{"compound": "W2ZnO4", "space_group": "Fd-3m", "system": "-1.5% biaxial strain in the (111) plane", "method": "PET-MAD-S 1.6 (machine-learned potential)", "energy relative to the unstrained cell [meV/atom]": -0.108, "mean in-plane stress, positive in tension [GPa]": 0.067}
{"compound": "NaAgLi2ZrO4", "space_group": "Cm", "method": "RPA@r2SCAN", "energy of formation [eV/atom]": -2.21}
{"compound": "Ta₄Nb₃", "space_group": "P6/mmm", "method": "DFT-r2SCAN", "computed band gap [eV]": 0.00}
{"compound": "PbO", "space_group": "Fm-3m", "system": "on the lattice of BaO", "measured": "unstrained PbO (P4/nmm): smallest direct gap 2.84 eV (300 K, optical absorption)", "method": "DFT-HSE06", "computed smallest direct gap [eV]": 0.626}
{"compound": "Li₂HgGeS₂Te₂", "space_group": "C2", "method": "optB88-vdW", "remark": "doubtful", "hole mass (harmonic mean over directions) [m_e]": 0.403}
{"compound": "Mg₂SSe", "space_group": "R-3m", "method": "DFT-PBEsol", "remark": "doubtful: two programs disagree under PBEsol", "lattice thermal conductivity across the c axis at 300 K [W/(m K)]": 5.401}
{"compound": "TeAsCl", "space_group": "P6₃mc", "method": "DFT (LDA)", "volume [Å³/atom]": 25.3}
{"compound": "NaHF₂", "space_group": "R-3m", "method": "DFT-r2SCAN", "highest zone-centre vibration of the computed cell [cm⁻¹]": 1437}
{"compound": "LaZnSi", "space_group": "P-6m2", "method": "r2SCAN+rVV10", "density of states within about 0.2 eV of the Fermi level [states/eV per atom]": 0.672, "mean Fermi velocity [10⁵ m/s]": 3.426}
{"compound": "Mg3PBr3", "space_group": "Pm", "system": "on the lattice of Mg3PCl3", "method": "DFT-r2SCAN", "mean distance to the nearest neighbour [Å]": 2.470, "mean distance from the Br site to its first shell of neighbours [Å]": 2.588}
{"compound": "wurtzite GaP", "space_group": "P63mc", "measured": "GaP (wurtzite, P63mc): band gap 2.13 eV (nanostructure, 4 K)", "method": "sX-LDA", "computed band gap [eV]": 1.80}
{"compound": "double perovskite Cs₂AgInF₆", "space_group": "Fm-3m", "method": "MACE-MPA-0 (machine-learned potential)", "volume [Å³/atom]": 19.8}
{"compound": "half-Heusler LiMgBi", "space_group": "F-43m", "measured": "a = 6.75 Å (295 K, powder X-ray diffraction)", "method": "DFT-PBEsol", "lattice constant a [Å]": 6.747, "density [g/cm³]": 5.195, "mean distance to the nearest neighbour [Å]": 2.922}
{"compound": "BaPtNiAs2", "space_group": "I-4m2", "method": "PBEsol+DMFT", "largest lasting moment of a d shell in the paramagnet [μB]": 0.130, "largest instantaneous moment of a d shell [μB]": 1.002, "mass enhancement of the quasiparticles": 1.221}
{"compound": "Ga3ScO6", "space_group": "R-3", "method": "evGW0@r2SCAN", "computed band gap [eV]": 4.73}
{"compound": "RbCO₃", "space_group": "R-3c", "system": "-3.6% biaxial strain in the (11-20) plane", "method": "DFT (LDA)", "remark": "doubtful: the result may have an error that comes from the set-up or the analysis; without LO-TO splitting", "top optical phonon [cm-1]": 1468}